{"compound": "monoclinic Ti2ZrN3", "space_group": "C2/m", "system": "+1.2% isotropic strain within the (010) plane", "method": "r²SCAN", "volume per atom [Å3/atom]": 10.6}
{"compound": "monoclinic Cd4SeTe3", "space_group": "Pm", "method": "SevenNet-l3i5 (machine-learned potential)", "volume per atom [Å3/atom]": 34.8}
{"compound": "monoclinic Zn5CdO6", "space_group": "Cm", "system": "+2.4% isotropic strain within the (100) plane", "method": "PET-OMAD-S (machine-learned potential)", "volume per atom [Å3/atom]": 12.7}
{"compound": "MgCr4Te8", "space_group": "R-3m", "method": "MACE-MPA-0 (machine-learned potential)", "volume per atom [Å3/atom]": 27.5}
{"compound": "HfZrN2", "space_group": "Pmma", "method": "PET-OMat-S (machine-learned potential)", "volume per atom [Å3/atom]": 11.9}
{"compound": "trigonal AgLi2F3", "space_group": "P-3m1", "method": "PBE", "volume per atom [Å3/atom]": 10.4}
{"compound": "hexagonal Sn3Lu2La2", "space_group": "P-6m2", "system": "under 1.5 GPa pressure", "method": "LAK", "volume per atom [Å3/atom]": 38.0}
{"compound": "Nb4Co7Cu", "space_group": "P2/m", "system": "+1.5% uniaxial strain along [001]", "method": "PBEsol", "volume per atom [Å3/atom]": 12.4}
{"compound": "Sn5S2Se3", "space_group": "R-3m", "method": "PET-OMat-S (machine-learned potential)", "volume per atom [Å3/atom]": 26.6}
{"compound": "trigonal MoNb5C3B3", "space_group": "P3m1", "method": "PET-OMAD-S (machine-learned potential)", "volume per atom [Å3/atom]": 11.3}
{"compound": "monoclinic PtTiZr2Si4", "space_group": "Pm", "method": "PBE", "volume per atom [Å3/atom]": 16.9}
{"compound": "tetragonal In2SnS2Te2", "space_group": "I-4m2", "method": "PET-MAD-S 1.6 (machine-learned potential)", "volume per atom [Å3/atom]": 27.9}
{"compound": "orthorhombic NiPtMo", "space_group": "Imm2", "method": "PET-OMat-S (machine-learned potential)", "volume per atom [Å3/atom]": 13.9}
{"compound": "hexagonal Co11Gd3Si4", "space_group": "P6/mmm", "method": "PBE+U", "volume per atom [Å3/atom]": 13.9}
{"compound": "CdGeTe2", "space_group": "I4/mcm", "method": "LDA", "volume per atom [Å3/atom]": 26.6}
{"compound": "orthorhombic Au2GeP2", "space_group": "Cmcm", "method": "MACE-MPA-0 (machine-learned potential)", "volume per atom [Å3/atom]": 20.1}
{"compound": "cubic AlMo3", "space_group": "Fm-3m", "method": "LAK", "volume per atom [Å3/atom]": 15.9}
{"compound": "hexagonal Nb4TaC5", "space_group": "P-6m2", "method": "PBEsol", "volume per atom [Å3/atom]": 11.3}
{"compound": "moissanite-6H (SiC)", "system": "input structure: variant 1 in space group P63mc", "method": "MACE-MPA-0 (machine-learned potential)", "volume per atom [Å3/atom]": 10.6, "measured": "volume 10.36 Å³/atom (6-layer polytype, diffraction)"}
{"compound": "trigonal AlInN2", "space_group": "P3m1", "system": "P3m1-ordered, unlike-pair fraction 25%", "method": "PBE", "volume per atom [Å3/atom]": 13.3}
{"compound": "orthorhombic Al2Ti", "space_group": "Cmmm", "system": "+2.25% uniaxial strain parallel to [001]", "method": "MEAM (force field)", "volume per atom [Å3/atom]": 16.6, "measured": "unstrained Al2Ti (Cmmm): volume 16.09 Å³/atom (diffraction)"}
{"compound": "triclinic Cd3SSeTe", "space_group": "P1", "system": "Cm-ordered, unlike-pair fraction 71%", "method": "PET-OMAD-S+D3(BJ) (machine-learned potential)", "volume per atom [Å3/atom]": 27.8}
{"compound": "orthorhombic GaCuAsBr", "space_group": "I212121", "system": "-0.75% uniaxial strain parallel to [100]", "method": "PET-OMAD-S+D3(BJ) (machine-learned potential)", "volume per atom [Å3/atom]": 22.2}
{"compound": "monoclinic MoZrO5", "space_group": "Pm", "system": "+1% isotropic strain within the (010) plane", "method": "CHGNet 0.3.0+D3(BJ) (machine-learned potential)", "volume per atom [Å3/atom]": 14.2}